Calculated properties

ordered Mg0.75Zn0.25O (Pm-3m) by DFT (PBE) → formation enthalpy -2.44 eV atom⁻¹
Ni3PSn2Cl (R3m), -2% strain applied along the [11-20] axis by vdW-DF-C09 → density of states within about 0.2 eV of the Fermi energy 0.506 states/eV per atom
TaReSe4 (P-6m2) by DFT (r2SCAN) (remark: doubtful: it includes the strain energy of another functional's geometry) → formation enthalpy -0.54 eV atom⁻¹
Li3TaO4 (lithium orthotantalate) (Pmn21), +1% strain applied along the [001] axis by DFT (r2SCAN) (remark: doubtful) → directional harmonic mean hole mass ⟨1/m_h*⟩⁻¹ 3.551 m_e
rhombohedral BFO, (0001) in-plane biaxial strain of -0.75% by DFT (PBEsol) → largest local magnetic moment (spin contribution) 3.599 μ_B, ΔE vs. the undeformed cell 1.470 meV/atom, mean in-plane stress σ_∥ (positive = tensile) -2.367 GPa; vs lab value: unstrained BiFeO3 (perovskite, R3c): ordered moment 3.7 μB (for Fe, neutron diffraction)
C15 TiCo2 (Fd-3m) by DFT (LDA) → net magnetic moment μ 0.00 μ_B/atom
MoN (P63mc), started as wurtzite by PW91 (remark: doubtful: it includes the strain energy of another functional's geometry) → formation enthalpy -0.21 eV atom⁻¹; vs lab value: MoN (phase not stated): formation enthalpy -70 kJ/mol, or -0.363 eV/atom
CdBa2Ca2Pd3O8 (P4/mmm) by revPBE → density of states within about 0.4 eV of the Fermi energy 0.248 states/eV per atom
HT-LCO, +1.5% strain applied along the [0001] axis by PET-OMAD-S (machine-learned potential) → average volume per atom 8.0 Å³/atom; vs lab value: unstrained LiCoO2 (R-3m): volume 8.06 Å³/atom (diffraction)
VRuSi (F-43m) by SevenNet-l3i5 (machine-learned potential) → polycrystalline shear modulus in the Voigt-Reuss-Hill approximation 45.72 GPa, polycrystalline Young's modulus (Hill) 127.7 GPa, C11 266.2 GPa, C12 176.1 GPa, C44 46.18 GPa, polycrystalline Poisson's ratio ν (Hill average) 0.397
ordered SnS0.25Se0.25Te0.5 (Pm) by DFT (PBE) → average electron effective mass 0.16 m_e
ordered Hf0.5Ti0.5Se2 (Cmmm), +4.5% strain applied along the [100] axis by PET-MAD-S 1.6 (machine-learned potential) → average volume per atom 25.0 Å³/atom
Hf2CSi (Pmmn) by DFT (PBE) → formation enthalpy -0.67 eV atom⁻¹
IrPt2NiSi4 (Pm), (100) in-plane biaxial strain of -1.5% by PET-OMat-S (machine-learned potential) → average volume per atom 14.1 Å³/atom
BaSnS3 (P63/mmc) by DFT (PBE) → formation enthalpy -1.04 eV atom⁻¹
Ba2SrHfTi2O9 (Cmmm) by DFT (PBE) → average electron effective mass 0.68 m_e